Calculated properties

Q: What does GGA-PBEsol give for Mo5S6 in P-31c (remark: doubtful)?
A: The formation energy is -0.64 eV/atom.

Task: estimate the GGA-PBEsol result for Fe3 Pd3 Pt2 in #47 (in the unit cell of Fe3Pd3Ni2).
Answer: net magnetic moment 1.25 μB/atom

Task: estimate the PET-MAD-S 1.6 (machine-learned potential) result for In1 P1 Rb1 in #12.
Answer: shear modulus (Hill average) 18.55 GPa, Young's modulus (Hill average) 45.94 GPa, Poisson's ratio (Hill average) 0.238, longitudinal speed of sound in a polycrystal 3.505 km/s, transverse speed of sound in a polycrystal 2.054 km/s and elastic Debye temperature 220.4 K

Task: estimate the HSE result for Ag2AlInS2Te2 in C2.
Answer: formation energy -0.55 eV/atom

Task: estimate the PET-OMat-S (machine-learned potential) result for RuNi3Al4 in P4/mmm.
Answer: formation energy -0.68 eV/atom

Q: What does HLE17 give for Cd1 Ge1 O5 Sn1 in #15?
A: The mean electron effective mass is 0.30 m_e.

Q: What does r²SCAN+rVV10 give for In2Te3 in P3m1?
A: The computed band gap is 0.00 eV.
When In2Te3 (α, F-43m) is measured, the band gap is 1.1 eV (298 K).

Task: estimate the HSE06+D3(BJ) result for Mo1 Nb1 Re1 Se8 W1 in #25 ((010) in-plane biaxial strain of +1.5%, no out-of-plane cell relaxation).
Answer: computed band gap 0.00 eV

Task: estimate the rev-vdW-DF2 result for Ag1 C2 Cu1 N2 O2 in #2 (0% unlike-species pairs, P-1 ordering).
Answer: formation energy 0.35 eV/atom

Q: What does HSE give for Al4 Ga2 In1 Sb10 Sc3 in #5?
A: The computed smallest direct gap is 1.148 eV.

Task: estimate the GGA-PBEsol result for RbMgIrCl6 in P312.
Answer: volume 27.7 Å³/atom

Q: What does r²SCAN give for Mo1 Ni2 W5 in #115?
A: The computed band gap is 0.00 eV.

Task: estimate the PBE0 result for LaAlTa2O8 in P2.
Answer: computed smallest direct gap 6.122 eV and median energy of the optical transitions 10.84 eV

Task: estimate the BEEF-vdW result for Ni2 Pd1 in #164.
Answer: volume 12.9 Å³/atom

Task: estimate the r²SCAN+SOC result for TiVRh in P2/c (+3% biaxial strain in the (001) plane, other dimensions held).
Answer: density of states within about 0.4 eV of the Fermi level 1.028 states/eV per atom

Task: estimate the GGA-PBEsol result for Ge2 Ta2 W1 in #127 (+3% isotropic strain within the (001) plane).
Answer: computed band gap 0.00 eV

Q: What does r²SCAN+D3(BJ) give for C7H3IN4 in #4 (at 1.5 GPa) (remark: doubtful)?
A: The mean electron effective mass is 4.47 m_e.

Task: estimate the PET-OMat-S (machine-learned potential) result for Al1 In7 Sb8 in #38.
Answer: elastic Debye temperature 185.7 K

Task: estimate the r²SCAN result for NaLiZnTe2 in P3m1.
Answer: formation energy -0.93 eV/atom

Task: estimate the GGA-PBEsol result for gallium vanadate (GaVO4) in #30 (remark: without LO-TO splitting).
Answer: highest zone-center phonon frequency 863 cm-1

Q: What does r²SCAN give for Ba1 O4 Pb3 in #190?
A: The hole mass (harmonic mean over directions) is 0.969 m_e, the shear modulus (Hill average) is 18.10 GPa, the Young's modulus (Hill average) is 45.91 GPa, the elastic constant C11 is 43.68 GPa and the elastic constant C12 is 25.79 GPa.

Task: estimate the vdW-DF-cx result for VPtSe2Te2 in P-3m1.
Answer: net magnetic moment 0.21 μB/atom

Q: What does GGA-PBEsol give for δ′-niobium nitride in #194 (uniaxially strained by +1.5% along [11-20])?
A: The volume is 10.5 Å³/atom.
In the lab, unstrained NbN (P63/mmc) shows a volume of 10.55 Å³/atom (diffraction).

Task: estimate the LDA result for Nb2 W7 in #164 (remark: doubtful).
Answer: density of states within about 0.2 eV of the Fermi level 0.413 states/eV per atom